First-principles data

compound  symmetry  system  functional  remark  calculated smallest direct gap [eV]  lab value
LaFAt2  R3m  -  HSE06+D3  -  3.105  -
MoWZrS6  Cm  ultrathin sheet, 1-layer-thick film  r²SCAN+D3(BJ)  -  0.539  -
SnZrSe4  Imm2  ultrathin sheet, 1-layer-thick film  r²SCAN+rVV10  -  1.292  -
SnGe4C  I-4m2  (100) surface, 3.8 Å film, hydrogen-capped  HISS  -  1.045  -
lanthanum orthoantimonate  C2/c  -  PBEsol+D3(BJ)  -  2.550  -
Sc4YN5  C2/m  -  rVV10  doubtful: the gap is so narrow that the bands may be crossed or inverted  0.793  -
ordered Tl2S0.5Se0.5  C2/m  (010)-oriented surface, film 4.4 angstroms in thickness  HSE06  -  1.708  -
ordered InGaS0.5Te2.5  Cm  (010)-oriented surface, film 8.3 angstroms in thickness  HSE06  -  2.130  -
Li2CaI4  C2/m  (110) surface, 4.3 Å film  HSE12s  -  4.799  -
Pb7S2Se2Te3  P-1  -  HISS+SOC  -  0.228  -
Te2As2S  P-1  ultrathin sheet, 1-layer-thick film  HISS  -  1.098  -
Ga6Se5S  Cm  ultrathin sheet, 2L  HISS  -  2.822  -
ZrS2Br2  C2/m  ultrathin sheet, 1-layer-thick film  r²SCAN+D3(BJ)  -  1.927  -
Zr2TiGeO8  Imm2  (010) surface, 9.9 Å film  HISS  -  4.247  -
SnHfGe2O8  Imm2  (010)-oriented surface, film 9.9 angstroms in thickness  HISS  -  4.490  -
ordered W0.5Mo0.5SSe  Pmc21  -  r²SCAN+D3(BJ)  -  1.494  W0.5Mo0.5SSe (alloy, P63/mmc): optical gap = 1.74 eV (nanostructure, UV-Vis absorbance)
B2NP  Pmn21  (100)-oriented surface, film 7.2 angstroms in thickness  MS0  -  2.508  -
InSbS  C2/m  -  rVV10  -  0.819  -
LuAgTe2  P-421m  -  r2SCAN  -  1.113  -
Ruddlesden-Popper dibarium stannate  I4/mmm  (100)-oriented surface, film 8.3 angstroms in thickness  HSE06  -  3.668  -
HfAg2Cl6  P-31m  ultrathin sheet, 2L  HISS+SOC  -  4.936  -
ordered Sc0.5Ga0.5N  R-3m  (10-10)-oriented surface, film 5.4 angstroms in thickness  LAK  -  1.196  -
Mg2SeTe  R3m  (11-20) surface, 19.7 Å film  HSE12  -  3.184  -
Ti2ZrSiO8  Cmmm  -  HSE06  -  3.540  -